rVV10 run on C8H4N2Se2 [P21/c] finished: energy of formation = 0.09 eV/atom
LDA run on SnGe12C3 [Pm] finished: energy of formation = 0.47 eV/atom
r²SCAN run on Ag7Pb [Fm-3m] finished: energy of formation = 0.06 eV/atom
r²SCAN run on CaMn2As2 [P4/nmm] (remark: not the ground state) finished: energy of formation = -0.61 eV/atom
LDA run on BiS2 [C2/m] (remark: doubtful: it includes the strain energy of another functional's geometry) finished: energy of formation = -0.40 eV/atom
PET-OMat-S (machine-learned potential) run on ordered Zr0.5Ti1.5B [P1], 46% unlike-species pairs, P1 ordering finished: energy of formation = -0.48 eV/atom
PET-OMat-S (machine-learned potential) run on TiMoCo3Ga3 [P-4m2] finished: energy of formation = -0.18 eV/atom
rev-vdW-DF2 run on ordered Rb0.5K0.5PbAs [P3m1] (remark: doubtful: it includes the strain energy of another functional's geometry) finished: energy of formation = -0.34 eV/atom
PBEsol run on Hf2Nb3CrN6 [P3m1] finished: energy of formation = -1.28 eV/atom
optB88-vdW run on HfNi4Zn2Ge [P4/mmm] finished: energy of formation = -0.34 eV/atom
r2SCAN+rVV10 run on Fe3Cu [Cmcm] finished: energy of formation = 0.12 eV/atom
TM run on LaFeO3 [P4/mbm] (remark: doubtful) finished: energy of formation = -2.53 eV/atom; vs experiment: LaFeO3 (Pnma): formation enthalpy = -1374 kJ/mol (298 K)